DFT results

Within DFT-HSE06, Hf6GeAs2 (P-62m) is found to have a calculated energy band gap of 0.00 eV.

Within PBEsol+DMFT, PtV3S7Te (R3m) is found to have a calculated energy band gap of 0.00 eV.

Within DFT-PBEsol, AlGeP (P3m1) is found to have a calculated energy band gap of 0.62 eV.

Within DFT-r2SCAN, Al5NiCo4(110) surface (P4/mmm) (6.0 Å thin film) is found to have a calculated energy band gap of 0.00 eV.

A nanosheet of InSn2SbTe5 (Cmc21) (2L) was studied in DFT-HSE06, where its calculated energy band gap equals 1.19 eV.

A (10-10) thin film of Zr3C2N (film thickness ~8 Å, {211}-oriented with respect to the parent cubic axes, Si in place of the outermost C) was studied in DFT-PBEsol, where its calculated energy band gap equals 0.00 eV.

Sc5ZrRh4 (P4/mmm) was studied in r²SCAN+SOC, where its calculated energy band gap equals 0.00 eV.

Within DFT-PBEsol, SnCoHf2(010) surface (P21/m) (7.2 Å thin film) is found to have a calculated energy band gap of 0.00 eV.

Within DFT-HSE06, Sn2IrEu(001) surface (Cmcm) (7.5 Å thin film) is found to have a calculated energy band gap of 0.00 eV.

Within BEEF-vdW, a (0001) thin film of V (thickness of about 11 Å, with substitution of the outermost V by Nb) is found to have a calculated energy band gap of 0.00 eV.

The (010) surface of Y2Al (Pnma) (10.1 Å film) was studied in DFT-HSE06, where its calculated energy band gap equals 0.00 eV.

Within DFT-HSE06, In3HfSc2(110) surface (P4/mmm) (4.5 Å thin film) is found to have a calculated energy band gap of 0.00 eV.

Within DFT-HSE06, Al4GaAs4Sb (Cm) is found to have a calculated energy band gap of 1.02 eV.

Within LAK, Al4Rh2Ru4TiTa (I4mm) is found to have a calculated energy band gap of 0.00 eV.

Within DFT-r2SCAN, Al6WNb(010) surface (C2/m) (9.7 Å thin film) is found to have a calculated energy band gap of 0.00 eV.

Within DFT-r2SCAN, Sc4SbTe4 (C2/m) is found to have a calculated energy band gap of 0.00 eV.

Hg2Cd2MgO5 (C2/m) was studied in vdW-DF-C09, where its calculated energy band gap equals 0.00 eV.

TlCO2H (Pnna) was studied in DFT-HSE06, where its calculated energy band gap equals 4.66 eV.

Within HISS, Au2Ho (I4/mmm) is found to have a calculated energy band gap of 0.00 eV.

TlCrBF6 (P1) was studied in optB88-vdW, where its calculated energy band gap equals 1.55 eV.

FeAu4 (I4/mmm) was studied in DFT-HSE06, where its calculated energy band gap equals 0.00 eV.

ZnLiRbSe2 (I-4m2) was studied in DD-r²SCANH, where its calculated energy band gap equals 3.69 eV.

PdRh3 (I4/mmm) was studied in DFT-PBEsol, where its calculated energy band gap equals 0.00 eV.

Bi2Ti(101) surface (I4/mcm) (11.2 Å thin film) was studied in DFT-HSE06, where its calculated energy band gap equals 0.00 eV.

Cd2KCsSb2(11-20) surface (P-3m1) (7.2 Å thin film) was studied in HISS, where its calculated energy band gap equals 1.18 eV.

Within DFT-HSE06, Ba2Bi2LiAgS2Se4 (Amm2) is found to have a calculated energy band gap of 1.99 eV.

Within DFT-HSE06, Pb3ZnS4 (P-1) is found to have a calculated energy band gap of 1.26 eV.

In5Ni6Mg (C2/m) was studied in DFT (LDA), where its calculated energy band gap equals 0.00 eV.

TaYBa2O6 (I4/m) was studied in MN12-L, where its calculated energy band gap equals 4.30 eV. Experimentally, TaYBa2O6 (Fm-3m) has a band gap of 4.6 eV (powder, diffuse reflectance).

Within rMS-RPBEl, NiMnCaP2 (I-4m2) is found to have a calculated energy band gap of 0.00 eV.

Au2InSb(100) surface (Pmmn) (4.3 Å thin film) was studied in DFT-r2SCAN, where its calculated energy band gap equals 0.00 eV.

NiPt8(100) surface (I4/mmm) (4.1 Å thin film) was studied in GAM, where its calculated energy band gap equals 0.00 eV.